Lattice constant a, by material and method

### CaCo2P2 (I4/mmm)
| source | value | notes |
|---|---|---|
| DFT-PBE | 3.853 Å | calculated |
| DFT-PBEsol | 3.8 Å | calculated |
| DFT (r2SCAN) | 3.841 Å | calculated |
| expt. | 3.857 Å | 270 K, neutron powder diffraction |
| expt. | 3.858 Å | - |

### NaErS2 (R-3m)
| source | value | notes |
|---|---|---|
| DFT (LDA) | 3.869 Å | calculated |
| expt. | 3.939 Å | α-NaFeO2 type, X-ray diffraction |
| expt. | 3.933 Å | 293 K, diffraction |

### Be5Zr (P6/mmm)
| source | value | notes |
|---|---|---|
| DFT-PBE | 4.563 Å | calculated |
| DFT (r2SCAN) | 4.564 Å | calculated |
| DFT-PBEsol | 4.538 Å | calculated |
| expt. | 4.564 Å | CaCu5 type |

### K3CrO8 (I-42m)
| source | value | notes |
|---|---|---|
| DFT-PBEsol | 6.681 Å | calculated |
| DFT (r2SCAN) | 6.695 Å | calculated |
| expt. | 6.71 Å | tetragonal |
| expt. | 6.705 Å | powder X-ray diffraction |
| expt. | 6.703 Å | X-ray diffraction |

### cubic antiperovskite La3AlN
| source | value | notes |
|---|---|---|
| DFT-PBEsol | 5.027 Å | calculated |
| DFT (r2SCAN) | 5.1 Å | calculated |
| expt. | 5.095 Å | X-ray powder diffraction |
| expt. | 5.09 Å | X-ray diffraction |
| expt. | 5.07 Å | cubic, nitrogen-deficient |

### NiAs-type TiTe (P63/mmc)
| source | value | notes |
|---|---|---|
| DFT-PBE | 3.672 Å | calculated |
| DFT (r2SCAN) | 3.706 Å | calculated |
| DFT-PBEsol | 3.61 Å | calculated |
| expt. | 3.83 Å | NiAs type (B8) |

### TaNi2 (I4/mmm)
| source | value | notes |
|---|---|---|
| DFT-PBE | 3.176 Å | calculated |
| DFT (r2SCAN) | 3.145 Å | calculated |
| DFT-PBEsol | 3.135 Å | calculated |
| expt. | 3.154 Å | diffraction |
| expt. | 3.16 Å | Cr2Al type, X-ray powder diffraction |

### KFe2As2 (I4/mmm)
| source | value | notes |
|---|---|---|
| DFT-PBEsol | 3.688 Å | calculated |
| DFT-PBE | 3.734 Å | calculated |
| DFT (LDA) | 3.677 Å | calculated |
| expt. | 3.842 Å | ThCr2Si2 type, X-ray diffraction |

### KBe3MnF9 (P-6c2)
| source | value | notes |
|---|---|---|
| PBE+U | 6.761 Å | calculated |
| expt. | 6.661 Å | benitoite type, X-ray powder diffraction |

### SrFI (P4/nmm)
| source | value | notes |
|---|---|---|
| PBE+D3(BJ) | 4.243 Å | calculated |
| DFT (r2SCAN) | 4.252 Å | calculated |
| DFT-PBEsol | 4.211 Å | calculated |
| DFT-PBE | 4.254 Å | calculated |
| expt. | 4.253 Å | - |

### antifluorite K2O
| source | value | notes |
|---|---|---|
| DFT-PBEsol | 6.347 Å | calculated |
| r²SCAN+rVV10 | 6.323 Å | calculated |
| hybrid DFT (HSE06) | 6.392 Å | calculated |
| optB88-vdW | 6.369 Å | calculated |
| rev-vdW-DF2 | 6.379 Å | calculated |
| rVV10 | 6.4 Å | calculated |
| DFT-PBE | 6.479 Å | calculated |
| PBE0 | 6.389 Å | calculated |
| expt. | 6.45 Å | cF12 |
| expt. | 6.44 Å | fluorite, X-ray diffraction |
| expt. | 6.436 Å | anti-fluorite, 298 K |
| expt. | 6.449 Å | antifluorite |

### MnPtGa (P63/mmc)
| source | value | notes |
|---|---|---|
| DFT-PBEsol | 4.295 Å | calculated |
| DFT (LDA) | 4.257 Å | calculated |
| expt. | 4.331 Å | 300 K, neutron powder diffraction |
| expt. | 4.334 Å | single crystal, 300 K, single-crystal X-ray diffraction |
| expt. | 4.328 Å | diffraction |

### Ba3Tm2O5Cl2 (I4/mmm)
| source | value | notes |
|---|---|---|
| DFT-PBEsol | 4.335 Å | calculated |
| expt. | 4.36 Å | single crystal, 200 K, single-crystal X-ray diffraction |

### LaPd2In (P63/mmc)
| source | value | notes |
|---|---|---|
| DFT-PBEsol | 4.625 Å | calculated |
| DFT (r2SCAN) | 4.667 Å | calculated |
| expt. | 4.649 Å | powder X-ray diffraction |

### CuFe2O4 (Fd-3m)
| source | value | notes |
|---|---|---|
| DFT-PBEsol | 8.054 Å | calculated |
| expt. | 8.369 Å | spinel, X-ray powder diffraction |
| expt. | 8.37 Å | cubic spinel |
| expt. | 8.39 Å | spinel |

### ScNi (Pm-3m)
| source | value | notes |
|---|---|---|
| DFT-PBE | 3.169 Å | calculated |
| vdW-DF3-opt2 | 3.138 Å | calculated |
| DFT (r2SCAN) | 3.147 Å | calculated |
| r²SCANh | 3.142 Å | calculated |
| DFT (LDA) | 3.082 Å | calculated |
| DFT-PBEsol | 3.123 Å | calculated |
| hybrid DFT (HSE06) | 3.153 Å | calculated |
| optB88-vdW | 3.15 Å | calculated |
| expt. | 3.171 Å | CsCl type |